Computed values

DFT-LDA predicts that half-Heusler MgCuSb (remark: without LO-TO splitting) has a highest zone-center phonon frequency of 222 cm-1. PET-MAD-S 1.6 (machine-learned potential) predicts that MgZnRb2F6 [Fm-3m] (remark: without LO-TO splitting) has a highest zone-center phonon frequency of 477 cm-1. HSE06 hybrid DFT predicts that W [No. 223] (remark: without LO-TO splitting) has a highest zone-center phonon frequency of 249 cm-1. r2SCAN meta-GGA predicts that KAuSe2 [No. 127] (remark: without LO-TO splitting) has a highest zone-center phonon frequency of 226 cm-1. Experimentally, it has a highest zone-centre phonon of 231 cm⁻¹ (far-infrared absorption).